With r2SCAN+rVV10, we obtain for NaTlHg2F6 [Pmc21, No. 26] a volume per atom of 16 Å³ per atom.
Calculations on GdAl3C3 [P63/mmc, No. 194] with r2SCAN meta-GGA yield a volume per atom of 13 Å³ per atom.
With DFT (PBE), we obtain for tellurium (Te) [I4/mmm, No. 139] a volume per atom of 40 Å³ per atom. Measurements on Te (P3121) find a volume of 33.99 Å³/atom (diffraction).
With r2SCAN+U+rVV10, we obtain for potassium manganese chloride (KMnCl3) [Imma, No. 74] a volume per atom of 25 Å³ per atom.
Calculations on CuHgSi2O6 [Imma, No. 74] with r2SCAN meta-GGA yield a volume per atom of 32 Å³ per atom.
With r2SCAN meta-GGA, we obtain for LiHfPtZn [F-43m, No. 216] a volume per atom of 16 Å³ per atom.
Calculations on Ba2NiReO6 [Fm-3m, No. 225] with r2SCAN meta-GGA yield a volume per atom of 13 Å³ per atom.
Calculations on Na3InCl6 [P-31c] with r2SCAN+rVV10 yield a volume per atom of 25 Å³ per atom.
Calculations on Cs2AuCrBr6 [I4/mmm, No. 139] with r2SCAN+rVV10 yield a volume per atom of 31 Å³ per atom.
Calculations on Ca2CeScO5 [Cmcm] with r2SCAN+U yield a volume per atom of 14 Å³ per atom.
With r2SCAN+U, we obtain for Ba2FeRhO6 [R-3m, No. 166] a volume per atom of 14 Å³ per atom.
With r2SCAN meta-GGA, we obtain for MnPt2Cu [P4/mmm] a volume per atom of 14 Å³ per atom.
Calculations on Rb2NaIrBr6 [P-3m1, No. 164] with r2SCAN meta-GGA yield a volume per atom of 33 Å³ per atom.
With r2SCAN+rVV10, we obtain for K3ReH6 [Fm-3m, No. 225] a volume per atom of 15 Å³ per atom.
With r2SCAN meta-GGA, we obtain for CePd2P2 [I4/mmm] a volume per atom of 17 Å³ per atom.
Calculations on La3B12O2 [I4/mmm] with DFT (PBE) yield a volume per atom of 12 Å³ per atom.
Calculations on Cr2CH2 [P-3m1] with r2SCAN+rVV10 yield a volume per atom of 7 Å³ per atom.
Calculations on PbSnF6 [R-3] with DFT (PBE) yield a volume per atom of 15 Å³ per atom.
Calculations on SnP2S6 [R3, No. 146] with rev-vdW-DF2 yield a volume per atom of 23 Å³ per atom.
Calculations on Mg2RhB2 [Cmmm, No. 65] with r2SCAN meta-GGA yield a volume per atom of 12 Å³ per atom.
Calculations on NH4PBr4 [P-1, No. 2] with r2SCAN+D4 yield a volume per atom of 21 Å³ per atom.
With r2SCAN+rVV10, we obtain for Tl2HgSe2 [Ibam, No. 72] a volume per atom of 31 Å³ per atom.
Calculations on IrOF4 [I4/m, No. 87] with r2SCAN+rVV10 yield a volume per atom of 12 Å³ per atom.
With r2SCANh, we obtain for HgCdO2 [R-3m] a volume per atom of 16 Å³ per atom. Experiment gives HgCdO2 (C2/m) a volume of 15.04 Å³/atom (diffraction).
With r2SCAN meta-GGA, we obtain for Nb3Be2 [P4/mbm, No. 127] a volume per atom of 14 Å³ per atom.
With r2SCAN meta-GGA, we obtain for KNaSiO3 [C2/m, No. 12] a volume per atom of 16 Å³ per atom.
With r2SCAN meta-GGA, we obtain for SrNi2GeP [P4/nmm, No. 129] a volume per atom of 17 Å³ per atom.
Calculations on ZnHfTeO6 [P-31c] with r2SCANh yield a volume per atom of 11 Å³ per atom.
With DFT (PBE), we obtain for LaAuIn2 [Cmcm, No. 63] a volume per atom of 25 Å³ per atom.
Calculations on palmierite-type Ba3Nb2O8 [R-3m, No. 166] with HSE06 hybrid DFT yield a volume per atom of 18 Å³ per atom. Measurements on it find a volume of 17.29 Å³/atom (diffraction).
With DFT (PBE), we obtain for Gd3Zn11 [Immm] a volume per atom of 18 Å³ per atom. Experiment gives Gd3Zn11 (Immm) a volume of 18.25 Å³/atom (diffraction).
Calculations on Na2LiLuI6 [C2, No. 5] with r2SCAN meta-GGA yield a volume per atom of 38 Å³ per atom.